Computed values

PET-MAD-S 1.6 (machine-learned potential) gives TiHfO4 (space group Cmmm) a cell volume per atom of 11 Å^3/atom.

PBEsol predicts that the Y-Pd-Bi compound Y5Pd2Bi (space group I4/mcm) has a cell volume per atom of 25 Å^3/atom.

MACE-MPA-0 (machine-learned potential) gives In2GaAlSe6 (space group R3) a cell volume per atom of 24 Å^3/atom.

PBEsol predicts that La2IrSn4 (space group Amm2) (+1% biaxial strain in the (010) plane) has a cell volume per atom of 26 Å^3/atom.

PET-OMAD-S (machine-learned potential) gives Ge5Si (space group Imm2) (+1.5% biaxial strain in the (001) plane) a cell volume per atom of 23 Å^3/atom.

PBE+U predicts that zinc chromium fluoride (ZnCrF5) (space group C2/c) has a cell volume per atom of 13 Å^3/atom.

PBEsol predicts that the Li-Cu-Al compound LiCu2Al2 (space group P4/nmm) has a cell volume per atom of 16 Å^3/atom.

AM05 predicts that Cu3Au-type PtNi3 has a cell volume per atom of 12 Å^3/atom.

r2SCAN predicts that cubic potassium cadmium fluoride (space group Pm-3m) (at 6 GPa) has a cell volume per atom of 16 Å^3/atom. Experimentally, KCdF3 (Pnma) at ambient pressure has a volume of 16.13 Å³/atom (diffraction).

PBE+D3(BJ) gives CuPt-ordered Ga0.5Al0.5As a cell volume per atom of 23 Å^3/atom.

LDA predicts that In3PAsBi (space group Imm2) has a cell volume per atom of 29 Å^3/atom.

r2SCAN gives the Ni-Cd-Ga compound Ni5Cd4Ga (space group P4/m) a cell volume per atom of 14 Å^3/atom.